First-principles data

NbO2 (niobium oxide) (C2/m) | PET-OMAD-S (machine-learned potential) | volume 13.1 Å³/atom [observed: NbO2 (I41/a): volume 11.68 Å³/atom (diffraction)]
intermetallic W4Ru3 (R3m) | DFT-r2SCAN | volume 15.2 Å³/atom
Si2CSn (Fmm2) | DFT-PBEsol | volume 18.5 Å³/atom
BAl3P3As (Pm) | DFT (LDA) | volume 18.2 Å³/atom
ordered BaTeSe0.5S0.5 (P1) | mBEEF | volume 37.8 Å³/atom
PbTe2 (lead telluride) (I4/mcm) | SevenNet-0 (machine-learned potential) | volume 34.2 Å³/atom
intermetallic Ca2Rh3Zn (R-3m) | DFT-HSE06 | volume 17.7 Å³/atom
CrHfAs2 (chromium hafnium arsenide) (P-3m1), -1% biaxial strain in the (0001) plane | N12 | volume 16.6 Å³/atom
TiSi3C4 (Amm2), +2% biaxial strain in the (001) plane | GFN1-xTB (tight binding) | volume 11.5 Å³/atom
ordered ZnS0.5Se0.5 (P3m1), +0.75% uniaxial strain along [0001] | DFT-r2SCAN | volume 21.2 Å³/atom
Ti2MoAlN2 (titanium molybdenum aluminum nitride) (Imm2), at 4 GPa | DFT (LDA) | volume 11.4 Å³/atom
ordered Cd0.75Zn0.25S (P-43m) | DFT (LDA) | volume 22.4 Å³/atom
LiYS2 (lithium yttrium sulfide) (P3m1) | DFT-PBEsol | volume 21.7 Å³/atom
intermetallic Y2PdAg (P4/mmm), +1% biaxial strain in the (110) plane | DFT-HSE06 | volume 23.1 Å³/atom
ordered AgGa0.5Al0.5S2 (I-4) | DFT-r2SCAN | volume 21.4 Å³/atom
ordered Sr0.5Ca0.5CuGa (P-3m1) | vdW-DF3-opt1 | volume 20.9 Å³/atom
NaLiZnS2 (sodium lithium zinc sulfide) (P3m1) | DFT-r2SCAN | volume 18.1 Å³/atom
BeCdSe2 (beryllium cadmium selenide) (Pna2_1) | DFT-PBEsol | volume 21.7 Å³/atom
ordered Cd0.5Zn0.5In2O4 (R3m) | SevenNet-l3i5 (machine-learned potential) | volume 13.8 Å³/atom
KTl2TaSe4 (I-42m) | DFT-r2SCAN | volume 31.9 Å³/atom
LaZrBiO6 (lanthanum zirconium bismuth oxide) (P312) | r2SCAN+D3(BJ)-ATM | volume 15.1 Å³/atom
zinc-blende AlP (F-43m) | DFT-r2SCAN | volume 20.5 Å³/atom
PdNi2AgSn2 (Cmmm), +0.8% biaxial strain in the (100) plane | DFT-r2SCAN | volume 17.9 Å³/atom
InGaMo2O8 (P-3m1) | DFT-PBEsol | volume 16.5 Å³/atom
Ti2GeC MAX phase | DFT-r2SCAN | volume 13.3 Å³/atom
Fe4HfSi3 (iron hafnium silicide) (P4/mmm), -1% biaxial strain in the (001) plane | MACE-MPA-0 (machine-learned potential) | volume 11.4 Å³/atom
Si5C (P3m1) | vdW-DF | volume 17.8 Å³/atom
Fe2Sb (iron antimonide) (P4/nmm) | N12 | volume 14.5 Å³/atom
BaZrAsPO8 (Cm), -1.6% biaxial strain in the (001) plane | DFT-r2SCAN | volume 15.2 Å³/atom
MgCd5S2Te4 (P3m1), at 6 GPa | PET-OMAD-S (machine-learned potential) | volume 27.5 Å³/atom
Ba2Zn4AlGaGe2 (Amm2) | DFT-PBEsol | volume 21.1 Å³/atom
Cu2CdGeS2Se2 (Fmm2) | rev-vdW-DF2 | volume 22.1 Å³/atom